DFT (r2SCAN) run on Ti₁₀Hg₂PbB₁₆ (P3m1, trigonal) finished: E_f = -0.92 eV per atom
DFT (r2SCAN) run on Y2RhCuAs2 (Pmmn), (121) surface finished: vacuum work function = 3.74 eV
evGW0 run on Mg₃ZnO₄ (Pmmm, orthorhombic) finished: calculated bandgap energy = 6.23 eV
a learned potential, on a structure that the potential relaxed and DFT didn't run on Ta₈SbS (P4mm, tetragonal) finished: V_MLIP (MLIP-relaxed geometry, not DFT-relaxed) = 18.13 Å^3/atom, formation energy from a machine-learning potential on its own relaxed structure without DFT relaxation = -0.255 eV per atom, MLP-predicted formation energy with respect to competing phases for a structure relaxed by the MLP only, without DFT = 64 meV/atom
r2SCAN+rVV10 run on La₈SiTe₄S₃ (R-3m, rhombohedral) finished: G-modulus = 37 GPa, Young's modulus E = 93 GPa
DFT (r2SCAN) run on Li2CaZr2N4 (R-3m) finished: K_0 = 157 GPa
hybrid DFT (HSE06) run on PoO(TeO₃) (C2/c, monoclinic) finished: calculated smallest direct gap = 3.75 eV
DFT (r2SCAN) run on Zr₇Ni₄As₈ (1 0 -1) surface (Pm, monoclinic), no spin finished: surface energy γ = 1.13 J/m^2
DFT (r2SCAN) run on Co₂B (2 1 1) surface (I4/mcm, tetragonal), slab: large finished: r²SCAN ΔE_ads(F) = -0.92 eV
DFT (r2SCAN) run on GaZr₄N₃ (10-10) surface (P6₃/mmc, hexagonal) finished: vacuum work function = 3.02 eV
r2SCAN+U run on V₂WO₈ (P-3m1, trigonal) finished: crystal density = 4.38 g cm⁻³, energy above the convex hull of competing phases = 45 meV/atom
r2SCAN+rVV10, against HSE06's band edges run on Bi₂MgS₄ (C2/m, monoclinic), Pb dopant on a Bi site (PbBi) finished: E_C − E_D = 2.09 eV, acceptor level above the VBM = 0.19 eV, deepest defect transition level, from the nearer of the VBM and CBM = 0.19 eV
DFT (r2SCAN) run on Al3GeSeS (P3m1), (0001) surface finished: surface energy γ = 0.03 J/m^2
DFT (r2SCAN) run on NaYPt₆Au₂B₂ (0001) surface (P6/mmm, hexagonal) finished: vacuum work function = 4.05 eV
DFT (r2SCAN) run on rock-salt YN (Fm-3m), (100) surface finished: ionization potential (IP) = 3.32 eV
DFT (r2SCAN) run on Mn5Si3-type Y₅Si₃ (0001) surface finished: vacuum work function = 2.35 eV; vs measured: Y5Si3 (P63/mcm): work function = 3.5 eV
DFT (r2SCAN) run on Ti₁₅Mo₅N₁₉ (P4/m, tetragonal) finished: E_f = -1.56 eV per atom
r2SCAN+U run on V₃(PO₄)₂ (P2₁/c, monoclinic) finished: maximum atomic magnetic moment μ_max = 2.27 μB, spontaneous magnetization = 0.00 T, energy of the lowest non-ferromagnetic order relative to the ferromagnetic state = -35 meV per magnetic atom
r2SCAN+rVV10 run on AcI₃ (P6₃/m, hexagonal) finished: crystal density = 6.03 g cm⁻³, energy above the convex hull of competing phases = -307 meV/atom, cohesive energy = 3.89 eV per atom
DFT (r2SCAN) run on CaC₃H₃Br₂ (P-3, trigonal) finished: magnetization M = 0.00 μB/atom
r2SCAN+rVV10 run on Tl₃NdSe₃ (0 0 1) surface (P2₁/m, monoclinic) finished: surface energy γ = 0.16 J/m^2
HSE06+TS run on 2H-TaSe₂, scheme: MBD-FI, parts: layers finished: HSE06 exfoliation energy E_exf with TS dispersion correction = 33.1 meV Å⁻²
DFT (r2SCAN) run on Y₂Sn(CN₂)₄ (P2₁/m, monoclinic) finished: magnetization M = 0.00 μB/atom
r2SCAN+rVV10 run on K3LiSi4 (P213) finished: magnetization M = 0.00 μB/atom